First-principles data

crystal  space group  case  experimental value  method  result
B2 NiMn  Pm-3m  -  a = 2.98 Å (diffraction)  r2SCAN  lattice constant a 2.922 Å; density 7.559 g/cm³; mean distance to the nearest neighbour 2.531 Å; shortest distance from Ni to its first shell of neighbours 2.531 Å; longest distance from Ni to its first shell of neighbours 2.531 Å
Au2 Nb1  P6/mmm  at 12 GPa  Au2 Nb1 (P6/mmm) at ambient pressure: a = 4.61, c = 2.72 Å (diffraction)  r2SCAN  lattice constant a 4.577 Å; lattice constant c 2.697 Å; density 16.52 g/cm³; mean distance to the nearest neighbour 2.661 Å; shortest distance from Nb to its first shell of neighbours 2.697 Å; longest distance from Nb to its first shell of neighbours 2.967 Å
Mn1 Te4 Ti1  P-3m1  at 2 GPa  -  r2SCAN+rVV10  lattice constant a 3.794 Å; lattice constant c 12.32 Å; density 6.633 g/cm³; mean distance to the nearest neighbour 2.712 Å; shortest distance from Te to its first shell of neighbours 2.669 Å; longest distance from Te to its first shell of neighbours 2.755 Å
Hf2 Ni4 Sb4 Zr1  I-42m  -  -  HSE06  lattice constant a 6.039 Å; lattice constant c 11.92 Å; density 8.938 g/cm³; mean distance to the nearest neighbour 2.580 Å; mean distance from Hf to its 4 nearest neighbours 2.578 Å
As2 Ba1 Hf1 O8  P-3  -  -  HSE06  lattice constant a 5.362 Å; lattice constant c 7.708 Å; density 5.136 g/cm³; mean distance to the nearest neighbour 1.815 Å
Cu2 In1 Pd1  P4/mmm  -  -  r2SCAN  lattice constant a 3.907 Å; lattice constant c 3.825 Å; density 9.905 g/cm³; mean distance to the nearest neighbour 2.734 Å
MgZrAg  P63/mmc  -  -  r2SCAN  lattice constant a 4.880 Å; lattice constant c 5.726 Å; density 6.282 g/cm³; mean distance to the nearest neighbour 2.833 Å
zinc-blende ZnSe  -  -  a = 5.667 Å (zinc blende, 300 K), density = 5.26 g/cm³ (theoretical density)  r2SCAN  lattice constant a 5.665 Å; density 5.273 g/cm³; mean distance to the nearest neighbour 2.453 Å; shortest distance from Zn to its first shell of neighbours 2.453 Å; longest distance from Zn to its first shell of neighbours 2.453 Å
CuBiS2  Pnma  -1.6% uniaxial strain along [001]  CuBiS2 (Pnma): a = 6.141, b = 3.919, c = 14.524 Å (diffraction, on the paper's own axes); unstrained CuBiS2 (emplectite, Pnma): density = 6.38 g/cm³  r2SCAN  lattice constant a 6.249 Å; lattice constant b 3.938 Å; lattice constant c 14.23 Å; density 6.387 g/cm³; mean distance to the nearest neighbour 2.366 Å; shortest distance from Bi to its first shell of neighbours 2.570 Å
MgInGaO4  R3m  -2% biaxial strain in the (0001) plane  -  r2SCAN  lattice constant a 3.276 Å; lattice constant c 25.77 Å; density 5.676 g/cm³; mean distance to the nearest neighbour 1.972 Å; shortest distance from O to its first shell of neighbours 1.892 Å; longest distance from O to its first shell of neighbours 2.176 Å
Ti10CdIn  C2/m  -3% uniaxial strain along [100]  -  r2SCAN  lattice constant a 8.107 Å; lattice constant b 8.372 Å; lattice constant c 6.561 Å; density 5.535 g/cm³; mean distance to the nearest neighbour 2.853 Å; shortest distance from Cd to its first shell of neighbours 2.913 Å
B7N4P3  I-4m2  at 1.5 GPa  -  r2SCAN  lattice constant a 2.846 Å; lattice constant c 28.00 Å; density 3.290 g/cm³; mean distance to the nearest neighbour 1.727 Å; shortest distance from N to its first shell of neighbours 1.655 Å; longest distance from N to its first shell of neighbours 1.665 Å
In6 Ir1  P4/mmm  -3% isotropic strain within the (001) plane  -  r2SCAN  lattice constant a 4.451 Å; lattice constant c 8.293 Å; density 8.905 g/cm³; mean distance to the nearest neighbour 2.857 Å; shortest distance from In to its first shell of neighbours 2.741 Å; longest distance from In to its first shell of neighbours 3.382 Å
Ge2 Mn1 Se4  R-3m  at 3 GPa  -  r2SCAN+rVV10  lattice constant a 3.661 Å; lattice constant c 37.30 Å; density 5.937 g/cm³; mean distance to the nearest neighbour 2.537 Å; shortest distance from Ge to its first shell of neighbours 2.526 Å; longest distance from Ge to its first shell of neighbours 2.526 Å
Ga1 Pt1 Si1  F-43m  -  -  r2SCAN  lattice constant a 5.846 Å; density 9.736 g/cm³; mean distance to the nearest neighbour 2.532 Å
Al3 Au4 Ga1 Mg4  P-43m  -  -  r2SCAN  lattice constant a 6.192 Å; density 7.245 g/cm³; mean distance to the nearest neighbour 2.672 Å
Cl2 Nb1 Se2  C2/m  -  -  r2SCAN+D3(BJ)  lattice constant a 6.353 Å; lattice constant b 11.40 Å; lattice constant c 6.945 Å; density 4.576 g/cm³; mean distance to the nearest neighbour 2.471 Å; β of the conventional cell 111.8 °
C2 N4 Ta1 Zr5  P-6m2  -  -  r2SCAN  lattice constant a 3.178 Å; lattice constant c 16.60 Å; density 8.201 g/cm³; mean distance to the nearest neighbour 2.267 Å
Ga1 Si1 Sr1 Zn2  I4mm  -  -  PBEsol  lattice constant a 4.225 Å; lattice constant c 10.60 Å; density 5.549 g/cm³; mean distance to the nearest neighbour 2.645 Å
tantalum arsenide  I41md  +1.5% [001] uniaxial strain  unstrained TaAs (body-centred tetragonal NbAs type, I41md): a = 3.435, c = 11.641 Å (literature crystal structure determination)  r2SCAN  lattice constant a 3.425 Å; lattice constant c 11.92 Å; density 12.15 g/cm³; mean distance to the nearest neighbour 2.619 Å; shortest distance from Ta to its first shell of neighbours 2.619 Å; longest distance from Ta to its first shell of neighbours 2.621 Å
ordered Mg0.8Zn0.2O  Immm  at 6 GPa  -  r2SCAN  lattice constant a 2.948 Å; lattice constant b 4.166 Å; lattice constant c 14.73 Å; density 4.452 g/cm³; mean distance to the nearest neighbour 2.073 Å; shortest distance from Mg to its first shell of neighbours 2.061 Å
Mo1 N6 W5  P3m1  -  -  PBEsol  lattice constant a 2.893 Å; lattice constant c 19.10 Å; density 13.18 g/cm³; mean distance to the nearest neighbour 1.982 Å
Ag2ZnPbS4  I-4  -1% biaxial strain in the (001) plane  -  r2SCAN  lattice constant a 5.780 Å; lattice constant c 11.30 Å; density 5.423 g/cm³; mean distance to the nearest neighbour 2.411 Å; shortest distance from Ag to its first shell of neighbours 2.536 Å; longest distance from Ag to its first shell of neighbours 2.538 Å
blue gold (AuIn2)  -  +0.8% [111] uniaxial strain  unstrained AuIn2 (C1 (fluorite or antifluorite type), Fm-3m): a = 6.5 Å; unstrained AuIn2 (Fm-3m): density = 10.3 g/cm³  r2SCAN  lattice constant a 6.578 Å; density 9.954 g/cm³; mean distance to the nearest neighbour 2.846 Å; shortest distance from Au to its first shell of neighbours 2.846 Å; longest distance from Au to its first shell of neighbours 2.857 Å; mean transverse strain -0.330 %
MgGa2Te4  I-4  -  -  r2SCAN  lattice constant a 6.216 Å; lattice constant c 11.84 Å; density 4.895 g/cm³; mean distance to the nearest neighbour 2.663 Å
Cu2 Se3 Sn1 Te1 Zn1  Cm  -  -  r2SCAN  lattice constant a 8.232 Å; lattice constant b 8.170 Å; lattice constant c 7.111 Å; density 5.742 g/cm³; mean distance to the nearest neighbour 2.462 Å; β of the conventional cell 125.2 °
vanadium disulfide  R3m  -3.6% [1-100] uniaxial strain  -  r2SCAN+D3(BJ)  lattice constant a 3.095 Å; lattice constant c 18.04 Å; density 3.742 g/cm³; mean distance to the nearest neighbour 2.320 Å; shortest distance from S to its first shell of neighbours 2.319 Å; longest distance from S to its first shell of neighbours 2.353 Å
C6H4ClNO2  P1  at 3 GPa  C6H4ClNO2 (P1): a = 3.678, b = 6.937, c = 7.037 Å (single crystal, 90 K, single-crystal X-ray diffraction, on the paper's own axes)  r2SCAN+D3(BJ)  lattice constant a 3.408 Å; lattice constant b 6.582 Å; lattice constant c 6.719 Å; density 1.980 g/cm³; mean distance to the nearest neighbour 1.205 Å; shortest distance from N to its first shell of neighbours 1.326 Å
ScIn4N5  I-4m2  -  -  r2SCAN  lattice constant a 3.526 Å; lattice constant c 24.71 Å; density 6.208 g/cm³; mean distance to the nearest neighbour 2.145 Å
Ga3Al2As4Sb  R3m  -  -  r2SCAN  lattice constant a 4.082 Å; lattice constant c 50.05 Å; density 4.723 g/cm³; mean distance to the nearest neighbour 2.474 Å
Sc2ZrN3  Immm  -0.5% uniaxial strain along [010]  -  r2SCAN  lattice constant a 3.206 Å; lattice constant b 4.494 Å; lattice constant c 9.615 Å; density 5.350 g/cm³; mean distance to the nearest neighbour 2.247 Å; shortest distance from N to its first shell of neighbours 2.247 Å
Al3 P1 Sb2  P3m1  -  -  r2SCAN  lattice constant a 4.201 Å; lattice constant c 10.33 Å; density 3.740 g/cm³; mean distance to the nearest neighbour 2.519 Å